orthorhombic Cs2AgF4 (Cmce) by RPBE => unit-cell parameter a 14.724 Å, b 6.953 Å, unit cell dimension c 6.953 Å
rock-salt LaP (Fm-3m) by HSEsol => unit-cell parameter a 6.010 Å [expt.: a = 6.02 Å (cubic)]
orthorhombic BaZn2As2 by MS2 => calculated minimum direct band gap 0.27 eV
pyrochlore LHO by revPBE => top Γ-point phonon frequency ν_max with the long-range dipole-dipole (LO-TO) correction 717 1/cm
hexagonal Hg3AsS4Cl (P63mc), geometry optimized with r2SCAN by r2SCAN with independent particles and HSE06's gap, where absorption reaches 1 per μm (remark: by direct transitions alone, 0.42 eV above the indirect gap) => calculated E_g (optical) 2.75 eV [expt.: band gap = 2.41 eV (optical absorption)]
gallium monoarsenide by SCAN => formation energy -0.38 eV per atom [expt.: formation enthalpy = -71 kJ/mol, or -0.368 eV/atom (298 K)]
Lu (P63/mmc) by rVV10 => shear modulus of a randomly oriented polycrystal 33.3 GPa, isotropic Young's modulus 81.9 GPa, isotropic Poisson's ratio 0.230, elastic constant C11 96.5 GPa, elastic constant C12 31.6 GPa, elastic constant C13 24.5 GPa [expt.: shear modulus = 27.2 GPa (hcp), Young's modulus = 68.4 GPa (hcp, 300 K), Poisson's ratio = 0.261 (hcp, 300 K), C11 = 86.23 GPa (hcp, single crystal, 300 K), C12 = 32 GPa (hcp, single crystal, 300 K, adiabatic), C13 = 28 GPa (single crystal, ultrasonic)]
orthorhombic strontium dihydroxide (Pnma) by SCAN => unit-cell parameter a 9.780 Å, b 3.900 Å, unit cell dimension c 6.001 Å
CrVO4-type indium orthovanadate by HSE06, Reuss's bound, as under hydrostatic pressure => bulk modulus K 84 GPa [expt.: bulk modulus = 69 GPa (CrVO4-type)]
Tl4PbTe3 (I4/mcm) by revPBE => unit-cell parameter a 9.117 Å, unit cell dimension c 13.770 Å [expt.: a = 8.856 Å (tetragonal)]
orthorhombic palladium(II) iodate (Pbca) by PBE => unit-cell parameter a 6.520 Å, b 6.644 Å, unit cell dimension c 14.518 Å [expt.: a = 5.839, b = 6.037, c = 15.071 Å (293 K, diffraction, on the paper's own axes)]
orthorhombic lithium perchlorate (Pnma) by r2SCAN+D4 => unit-cell parameter a 8.623 Å, b 6.710 Å, unit cell dimension c 4.791 Å [expt.: a = 8.657, b = 6.913, c = 4.832 Å (diffraction, on the paper's own axes)]
tetragonal lanthanum carbide by PBEsol => unit-cell parameter a 3.891 Å, unit cell dimension c 6.530 Å [expt.: a = 3.934, c = 6.572 Å (diffraction)]
CoSb2O6 (P42/mnm) by BLYP (remark: in its own antiferromagnetic order) => net spin moment 0.00 μB per atom
monoclinic RbPb2Cl5 (P21/c) by revTPSS => average volume per atom 28.7 A^3/atom
hexagonal lanthanum tribromide by r2SCAN0 => formation energy -2.45 eV per atom [expt.: formation enthalpy = -904.3 kJ/mol (298.15 K, quoted from Cordfunke and Konings' critical assessment)]